Compound  Space group  Case  observed  Method  Remark  Result
AlC<sub>2</sub>SiTi<sub>4</sub>  No. 6  -  -  r2SCAN  -  electronic density of states near the Fermi level (within about 0.2 eV) 0.397 states/eV per atom
6H-SiC  P63mc  +1.5% biaxial strain in the (0001) plane  -  Tersoff (force field)  -  elastic strain energy 7.931 meV/atom; avg. in-plane stress (+ = tension) 8.421 GPa
C<sub>5</sub>Hf<sub>2</sub>Nb<sub>2</sub>V  No. 160  -  -  PBE  doubtful: it includes the strain energy of another functional's geometry  E<sub>f</sub> -0.7 eV per atom
Co<sub>3</sub>NiSi<sub>8</sub>  No. 12  -3.6% strain applied along the [001] axis  -  r2SCAN+rVV10  -  theoretical energy gap 0.0 eV
CMo<sub>2</sub>N<sub>2</sub>Ta  No. 187  at the lattice parameters of TaNb<sub>2</sub>CN<sub>2</sub>  -  PBE  -  electronic density of states near the Fermi level (within about 0.2 eV) 0.326 states/eV per atom
OP<sub>2</sub>Si<sub>2</sub>  No. 36  ε<sub>biax</sub> = -2% in the (001) plane  -  PBE  -  hole effective mass m<sub>h</sub>* harmonically averaged over directions 0.707 m₀; elastic strain energy 6.264 meV/atom; avg. in-plane stress (+ = tension) -2.675 GPa
Bi<sub>2</sub>GeTe<sub>4</sub>  No. 160  -  Bi2GeTe4 (R-3m): band gap 0.2 eV (0 K)  r2SCAN  -  theoretical smallest valence-to-conduction band gap at the same k-point 0.421 eV
BST50 (BaSrTi<sub>2</sub>O<sub>6</sub>)  No. 123  under +3% shear between [110] and [001]  -  vdW-DF-cx  doubtful  hole effective mass m<sub>h</sub>* harmonically averaged over directions 1.157 m₀
wurtzite gallium(III) nitride  No. 186  at the lattice parameters of AlN  unstrained GaN (P63mc): refractive index 2.29 (300 K, infrared); unstrained GaN (wurtzite, P63mc): electronic permittivity 5.4  PBEsol  -  frequency of the lowest Γ-point optical mode (negative values denote imaginary frequencies) 130.6 1/cm; mean high-frequency relative permittivity 5.503; zero-frequency electronic refractive index (directional average) 2.346; birefringence (n<sub>e</sub> − n<sub>o</sub>) 0.021
AlN<sub>2</sub>Sc  No. 156  ε = -3.6% along [11-20], all other strain components zero  -  GW (G₀W₀@PBEsol)  -  theoretical smallest valence-to-conduction band gap at the same k-point 4.567 eV
AsClSi  No. 46  -  -  PBE+D3(BJ)  -  cell length a 5.734 Å; cell length b 9.521 Å; c lattice constant 5.873 Å; theoretical density 2.868 g cm⁻³; avg. NN distance r<sub>NN</sub> 2.296 Å; distance from chlorine to the closest atom in its first coordination shell 2.351 Å
niobium phosphide (NbP)  No. 109  ε<sub>biax</sub> = +3% in the (001) plane  -  PBE  -  elastic strain energy 29.46 meV/atom; avg. in-plane stress (+ = tension) 10.11 GPa
AgInTe2  P-4m2  at 1.5 GPa  AgInTe2 (I-42d) at ambient pressure: volume 33.02 Å³/atom (diffraction)  PBE+D3(BJ)  -  average volume per atom 32 Å³ per atom
FeMnNi<sub>6</sub>  No. 123  ε<sub>biax</sub> = +0.75% in the (001) plane  -  PBE  -  magnetic moment 1.2 μB/atom
Al<sub>2</sub>SSe  No. 31  -  -  RPBE  -  average volume per atom 26 Å³ per atom
Cd3ZnS3Se  R3m  -  -  PBEsol  -  frequency of the lowest Γ-point optical mode (negative values denote imaginary frequencies) 48.28 1/cm
Ba<sub>2</sub>O<sub>6</sub>RuZr  No. 139  at the lattice parameters of Sr<sub>2</sub>ZrRuO<sub>6</sub>  -  optB88-vdW  -  electronic density of states near the Fermi level (within about 0.2 eV) 0.262 states/eV per atom; degree of spin polarisation around E<sub>F</sub> -85.34 %; highest spin magnetic moment among all atomic sites 1.319 Bohr magnetons
rock-salt barium selenide  No. 225  +3.6% strain applied along the [111] axis  -  AM05  -  hole effective mass m<sub>h</sub>* harmonically averaged over directions 0.485 m₀; elastic strain energy 6.137 meV/atom; stress along the uniaxial loading direction (positive for tension) 1.605 GPa
Ce<sub>2</sub>O<sub>2</sub>S  No. 164  -  -  PBE  -  magnetic moment 0.4 μB/atom
PdCu7  Pmm2  -  -  PW91  -  theoretical energy gap 0.0 eV
hafnium trisulfide (HfS<sub>3</sub>)  No. 11  -1% strain applied along the [001] axis  -  CHGNet 0.3.0+D3(BJ) (machine-learned potential)  -  average volume per atom 19 Å³ per atom
FeSi-type RuSi  P213  -  RuSi (phase not stated): formation enthalpy -67 kJ/mol (298 K)  PET-OMat-S (machine-learned potential)  -  E<sub>f</sub> -0.6 eV per atom
Si  P63/mmc  -  -  PBE+SOC  -  electronic density of states near the Fermi level (within about 0.2 eV) 0.405 states/eV per atom
H<sub>2</sub>O<sub>3</sub>Se  No. 1  -  -  r2SCAN+D3(BJ)  -  m<sub>e</sub>* 1.16 m₀